Calculated properties

- CsCl-type GdRh: RPBE energy of formation -0.76 eV per atom [experimental value: formation enthalpy -140 kJ/mol (give or take 0.022, by direct synthesis calorimetry)]
- galenobismutite (PbBi2S4): rVV10 isotropic shear modulus 23.6 GPa, isotropic Young's modulus 60.7 GPa, isotropic Poisson's ratio 0.286, elastic constant C11 62.0 GPa, elastic constant C12 34.0 GPa, elastic constant C13 25.0 GPa
- Cd4As2Br3 [Pa-3, No. 205]: RPBE lattice constant a 13.231 Å [experimental value: a = 12.625 Å (150 K, diffraction)]
- rock salt NaF: PBE+D3 volume 12.4 Å³ per atom [experimental value: volume 12.49 Å³/atom (341 K, diffraction)]
- B2 RuGa [Pm-3m, No. 221]: revPBE+D3 net moment 0.00 μB per atom
- Ba2V2Te2O11 [P21/m]: B3LYP lattice constant a 7.720 Å, lattice constant b 7.791 Å, lattice constant c 9.819 Å, cell angle β 94.23 degrees
- GdRh2 [Fd-3m, No. 227]: r2SCAN+D3 net moment 2.34 μB per atom [experimental value: saturation moment per atom 2.27 μB (cubic Laves)]
- Bi2CdS4 [C2/m]: PBE+D3 energy of formation -0.49 eV per atom